DFT results

tetragonal SrHg2ZnO4 (strontium mercury zinc oxide) (I4/mcm, #140) by r2SCAN -> mass per unit volume 7.85 g/cm³, formation energy with respect to competing phases 55 meV/atom, energy of cohesion 3.32 eV per atom
orthorhombic Sr-Pd-Cd compound Sr5PdCd2 (Fmmm, #69) by r2SCAN -> maximum local magnetic moment 0.08 μB, μ_0M_s 0.01 T, magnitude of the spin polarisation P at the Fermi energy 6 %, FM stabilisation energy against the most favourable competing order 16.4 meV per magnetic atom
Ti5Cl4 (P3m1) by r2SCAN+D4 -> formation enthalpy -1.25 eV per atom
trigonal Sr3CdTa8O24 (strontium cadmium tantalum oxide) (P-31m, #162) by HSE06 -> magnetic moment 0.00 μB/atom
orthorhombic NpNiB4 (neptunium nickel boride) (Pbam, #55) by r2SCAN -> mass per unit volume 9.68 g/cm³, energy of cohesion 6.13 eV per atom, total DOS at the Fermi energy 0.36 per eV per atom
tetragonal Be2PdS3 (beryllium palladium sulfide) (P42/mmc, #131) by r2SCAN -> mass per unit volume 3.85 g/cm³, formation energy with respect to competing phases 22 meV/atom, energy of cohesion 4.38 eV per atom
As (Pm-3m) by r2SCAN+rVV10 -> magnetic moment 0.00 μB/atom
orthorhombic Fe-Ni-Pt compound Fe2NiPt2 (Imm2, #44) by r2SCAN -> formation enthalpy -0.27 eV per atom
mimetite (Pb5(AsO4)3Cl) by r2SCAN+rVV10 -> mass per unit volume 7.42 g/cm³, formation energy with respect to competing phases -26 meV/atom, energy of cohesion 4.39 eV per atom [lab value: density = 7.1 g/cm³ (mimetite, specific gravity)]
triclinic Al2 Cl4 Li2 S1 Se1 (P-1, #2) by HSE06 -> calculated direct band gap 4.55 eV
orthorhombic Eu-Al-Sn compound Eu2Al3Sn3 (Pmmm, #47) by r2SCAN -> formation enthalpy -0.34 eV per atom
monoclinic KTl4AgS3 (potassium thallium silver sulfide) (Cm, #8) by r2SCAN+rVV10 -> mass per unit volume 6.82 g/cm³, energy of cohesion 2.99 eV per atom
KLaTiReO6 (C2/m) by r2SCAN -> formation enthalpy -2.79 eV per atom
tetragonal Lu-Tl compound LuTl2 (I4/mmm, #139) by r2SCAN -> mass per unit volume 12.17 g/cm³, formation energy with respect to competing phases 163 meV/atom, energy of cohesion 2.91 eV per atom, total DOS at the Fermi energy 0.72 per eV per atom
orthorhombic NaLu2NbO6 (sodium lutetium niobium oxide) (Pnnm, #58) by HSE06 -> calculated band gap 5.00 eV
rhombohedral Cd1 Ga4 S1 Sb4 (R3m, #160) by HSE06 -> calculated band gap 0.76 eV
YCuW2O8 (P-1) by r2SCAN -> formation enthalpy -2.46 eV per atom
Rb2LiBr3 (Cmcm) by r2SCAN+rVV10 -> mass per unit volume 3.63 g/cm³, formation energy with respect to competing phases 1 meV/atom, energy of cohesion 3.19 eV per atom
trigonal NaMnRuBr6 (sodium manganese ruthenium bromide) (P312, #149) by r2SCAN+U+rVV10 -> atomic volume 27.0 Å³/atom
cubic Ag3VO4 (silver vanadium oxide) (P-43n, #218) by r2SCAN -> formation enthalpy -1.23 eV per atom
orthorhombic Mn-Co-Sn compound Mn2CoSn (Pmm2, #25) by PBE -> maximum local magnetic moment 3.06 μB, μ_0M_s 0.00 T, magnitude of the spin polarisation P at the Fermi energy 0.0 %, FM stabilisation energy against the most favourable competing order -12 meV per magnetic atom [lab value: Mn2CoSn (F-43m): saturation moment per atom = 0.745 μB (polycrystal, 5 K, SQUID)]
rhombohedral TlOsF6 (thallium osmium fluoride) (R-3, #148) by r2SCAN -> maximum local magnetic moment 1.41 μB, μ_0M_s 0.00 T, FM stabilisation energy against the most favourable competing order -1 meV per magnetic atom
cubic Cr1 K1 La1 O6 Os1 (F-43m, #216) by r2SCAN -> mass per unit volume 7.13 g/cm³, energy of cohesion 5.56 eV per atom
arsenopyrite-type FeAsTe by HSE06 -> calculated band gap 1.54 eV
tetragonal K2Cd3Te4 (potassium cadmium telluride) (P42/mcm, #132) by r2SCAN+rVV10 -> formation energy with respect to competing phases 37 meV/atom
Na2ZnSn5 (I-42d) by PBE -> formation enthalpy -0.10 eV per atom
NaYCu2O4 (P4/mmm) by r2SCAN+rVV10 -> mass per unit volume 5.56 g/cm³, energy of cohesion 5.08 eV per atom
B2 GdZn by PBE -> formation enthalpy -0.36 eV per atom
hexagonal Ca3 H1 Mn1 N3 (P63/m, #176) by r2SCAN -> mass per unit volume 3.26 g/cm³, formation energy with respect to competing phases 22 meV/atom, energy of cohesion 4.24 eV per atom
rhombohedral Bi1 Cl3 Li4 S2 (R-3m, #166) by PBEsol, harmonic -> lowest non-acoustic phonon frequency at Γ using the PBEsol functional (negative values denote imaginary modes) 27 1/cm, PBEsol maximum zone-center phonon frequency without the nonanalytic term 364 1/cm, PBEsol frequency of the softest cell-doubling mode (negative values denote imaginary modes) 11 1/cm, PBEsol minimum phonon frequency ω_min (negative if imaginary, otherwise set to 0) 0 1/cm, maximum phonon frequency (PBEsol) 369 1/cm, centroid of the PBEsol phonon density of states 171 1/cm
monoclinic NaFe2VS4 (sodium iron vanadium sulfide) (Cm, #8) by r2SCAN+rVV10 -> formation enthalpy -0.90 eV per atom
hexagonal NaSnSb (sodium tin antimonide) (P63mc, #186) by r2SCAN -> mass per unit volume 4.58 g/cm³, formation energy with respect to competing phases -14 meV/atom